SrAcAgS3 [Cmcm, no. 63] by HSE06 -> calculated least direct gap 3.16 eV, calculated band gap with spin-orbit coupling 2.92 eV, calculated least direct gap with spin-orbit coupling 3.16 eV
Rb3ClF2 [Immm] by HSE06 -> calculated least direct gap 6.40 eV, calculated band gap with spin-orbit coupling 6.39 eV
Be4H7Br [Pmn2_1, no. 31] by HSE06 -> calculated least direct gap 6.55 eV, calculated band gap with spin-orbit coupling 6.38 eV
Ba3MgNp2O9 [P-3m1, no. 164] by r²SCAN -> calculated least direct gap 0.72 eV, calculated band gap with spin-orbit coupling 0.50 eV
Cs2CaP2O6 [R-3m, no. 166] by r²SCAN -> calculated least direct gap 6.18 eV
BaBiSe3 [C2/m] by HSE06 -> calculated least direct gap 1.46 eV, calculated band gap with spin-orbit coupling 1.03 eV, calculated least direct gap with spin-orbit coupling 1.10 eV [experimental value: BaBiSe3 (orthorhombic BaBiSe3 type, P212121): band gap 0.9 eV (powder, 300 K, diffuse reflectance)]
RbAgNiF6 [P312, no. 149] by HSE06 -> calculated least direct gap 2.46 eV
Ca2FeCrO5 [Pnma, no. 62] by HSE06 -> calculated least direct gap 2.99 eV
Ba2BiNpO6 [C2/m, no. 12] by HSE06 -> calculated least direct gap 3.04 eV
apatite-type Eu5(PO4)3Cl by HSE06 -> calculated least direct gap 2.97 eV
Li3Cu4F12 [Im-3, no. 204] by HSE06 -> calculated least direct gap 1.00 eV
ZrTa(PO4)3 [R3c, no. 161] by r²SCAN -> calculated least direct gap 4.35 eV, calculated band gap with spin-orbit coupling 4.25 eV
C11H11N3O3 [P2_1, no. 4] by HSE06 -> calculated least direct gap 2.56 eV, calculated band gap with spin-orbit coupling 2.56 eV
LiCu3ZrSe4 [P-43m, no. 215] by HSE06 -> calculated least direct gap 2.89 eV, calculated band gap with spin-orbit coupling 2.66 eV
KGaP4O12 [C2/m, no. 12] by HSE06 -> calculated least direct gap 6.80 eV, calculated band gap with spin-orbit coupling 6.80 eV
YAgPd6O8 [Pm-3, no. 200] by HSE06 -> calculated least direct gap 0.52 eV, calculated band gap with spin-orbit coupling 0.44 eV, calculated least direct gap with spin-orbit coupling 0.44 eV